{"compound": "B20 cobalt monosilicide", "space_group": "No. 198", "system": "ε_biax = +3.6% in the (001) plane", "lab value": "unstrained CoSi (B20 cubic, P213): highest zone-centre phonon 423.4 cm⁻¹ (single crystal, 40 K, inelastic neutron scattering)", "method": "MACE-MPA-0 (machine-learned potential)", "remark": "without LO-TO splitting", "highest zone-center phonon frequency [cm⁻¹]": 397}
{"compound": "SnGe₃", "space_group": "No. 115", "system": "ε_biax = +2% in the (100) plane", "method": "PET-OMAD-S (machine-learned potential)", "lowest optical phonon at the zone centre (negative if imaginary) [cm⁻¹]": 56.96}
{"compound": "ScYAl2O6", "space_group": "P4/mmm", "system": "at 20 GPa", "method": "PBEsol", "hole mass (harmonic mean over directions) [m_e]": 0.662}
{"compound": "wurtzite gallium mononitride", "space_group": "No. 186", "lab value": "hole mass 0.6 m_e (300 K)", "method": "PBE+D3(BJ)", "hole mass (harmonic mean over directions) [m_e]": 0.433}
{"compound": "magnesium germanium nitride", "space_group": "No. 14", "system": "ε_biax = -2% in the (010) plane", "method": "RPBE", "hole mass (harmonic mean over directions) [m_e]": 0.859, "energy relative to the unstrained cell [meV/atom]": 6.218, "mean in-plane stress, positive in tension [GPa]": -3.641}
{"compound": "NiIrGeSi", "space_group": "No. 99", "method": "LDA", "density of states within about 0.2 eV of the Fermi level [states/eV per atom]": 0.392, "mean Fermi velocity [10⁵ m/s]": 4.799}
{"compound": "Mo₂Hf₂CN₃", "space_group": "No. 187", "system": "+3% uniaxial strain parallel to [112̄0]", "method": "PBEsol", "volume [Å³ per atom]": 11.0}
{"compound": "CoCuCr4O8", "space_group": "F-43m", "system": "on the lattice of CoCuRh4O8", "method": "PBEsol", "computed band gap [eV]": 0.00}